Calculated properties

GW (G0W0@r2SCAN) run on Sn2Ge5Se3Te4 (Cm), +1% biaxial strain in the (100) plane (remark: doubtful: the gap is so narrow that the bands may be crossed or inverted) finished: computed minimum direct band gap = 0.104 eV
HSE06 hybrid DFT run on Ag2HgSiSe2Te2 (Pm), uniaxial [001] strain of -1.2% finished: computed minimum direct band gap = 0.582 eV
HSE06 hybrid DFT run on sodium hydrogen fluoride (NaHF2) (R-3m) finished: computed minimum direct band gap = 9.100 eV
r2SCAN meta-GGA run on Sr3Ge2O7 (I4/mmm), uniaxial [110] strain of +3% finished: computed minimum direct band gap = 2.601 eV
r2SCAN meta-GGA run on Ca8Te3SeCl8 (C2/m) finished: computed minimum direct band gap = 2.283 eV
HSE06 hybrid DFT run on In5Ga3As8 (Pmm2), Pmm2 ordering, 38% unlike pairs finished: computed minimum direct band gap = 0.564 eV
revPBE0+SOC run on C8O4S2 (Pca21) finished: computed minimum direct band gap = 3.054 eV
TM run on HfSn2S4Se2 (P-3m1) finished: computed minimum direct band gap = 1.407 eV
r2SCAN meta-GGA run on Hf3Sn2O10 (R-3m) finished: computed minimum direct band gap = 3.540 eV
DD-PBE0 run on stishovite (SiO2) (P42/mnm) finished: computed minimum direct band gap = 9.225 eV; vs experiment: optical gap 8.75 eV (single crystal, 290 K, optical absorption threshold)
GGA-PBEsol run on GaAl3P2As2 (Amm2), (010) biaxial strain, ε = -1.6% finished: computed minimum direct band gap = 1.112 eV
HSE06 hybrid DFT run on CuTeAsSe (R3m) finished: computed minimum direct band gap = 0.872 eV
GGA-PBEsol run on Ca4Sb2S (I-42d) finished: computed minimum direct band gap = 1.014 eV
HSE06 hybrid DFT run on MgIn2GeN4 (I-42m) finished: computed minimum direct band gap = 2.021 eV, directional harmonic mean hole mass ⟨1/m_h*⟩⁻¹ = 0.405 m_0
HISS run on lithium hexafluoroplumbate(IV) (Li2PbF6) (P321) finished: computed minimum direct band gap = 6.440 eV
DFT-LDA run on C5H6N2O4 (P-1), (010) biaxial strain, ε = +3% finished: computed minimum direct band gap = 3.158 eV